Q: What does vdW-DF2 give for Al₂ZnGeN₄ in I-42m, no. 121 (remark: without LO-TO splitting)?
A: The ω_max(Γ) is 667 cm-1.

Task: estimate the HISS result for Na2MgHfTe4 in P2/m.
Answer: calculated band-gap energy 1.19 eV

Task: estimate the vdW-DF2 result for Sn₃S₅Se in R3, no. 146.
Answer: cell volume per atom 26.3 Å³ per atom

Q: What does DFT-r2SCAN give for Bi₂MgO₆ in P-31m, no. 162?
A: The volumetric mass density is 7.714 g/cm³, the mean nearest-neighbor separation is 2.124 Å, the unit cell dimension a is 5.451 Å, the unit cell dimension c is 4.503 Å and the Bi-site bond length averaged over the 6 nearest neighbours is 2.118 Å.

Task: estimate the DFT-r2SCAN result for Ir₃RuSr₈ in Pm-3m, no. 221 (under uniaxial strain of +2% in the [111] direction).
Answer: cell volume per atom 31.5 Å³ per atom

In the lab, unstrained Cu2SnS3 (Cc) shows a volume of 20.11 Å³/atom (diffraction).
Q: What does DFT-PBEsol give for dicopper tin trisulfide (Cu₂SnS₃) in Imm2, no. 44 ((001)-plane biaxial strain: +2%)?
A: The cell volume per atom is 19.8 Å³ per atom.

Q: What does r²SCAN+D3(BJ) give for VCu₂TeS₃ in Cm, no. 8 ((001)-plane biaxial strain: -0.75%)?
A: The softest optical mode frequency at q = 0 (negative if unstable) is 77.11 cm-1.

Q: What does DFT-r2SCAN give for Ta₃V in P4/mmm, no. 123 (constrained to the VW₃ lattice)?
A: The 300 K lattice-scattering resistivity in the basal plane is 13.92 μΩ·cm, the phonon-limited resistivity along the c axis at room temperature is 13.62 μΩ·cm, the EPC constant λ is 1.033 and the conduction-electron mean free path at room temperature is 3.111 nm.

Q: What does PET-MAD-S 1.6+D3(BJ) (machine-learned potential) give for AlHgSBr in P3m1, no. 156?
A: The second-order elastic constant C44 is 5.07 GPa and the ν_VRH is 0.285.

Q: What does DFT-r2SCAN give for RhLiCs₂Cl₆ in P-3m1, no. 164?
A: The softest optical mode frequency at q = 0 (negative if unstable) is 41.92 cm-1, the mean high-frequency relative permittivity is 3.062, the orientationally averaged refractive index in the long-wavelength limit is 1.750 and the birefringence Δn (ne − no) is 0.012.

Task: estimate the DFT-r2SCAN result for Cr₂WV in Fm-3m, no. 225.
Answer: calculated band-gap energy 0.00 eV

Task: estimate the DFT-PBEsol result for ScSbSe₃ in P2₁/m, no. 11 (remark: doubtful).
Answer: unit cell dimension c 10.58 Å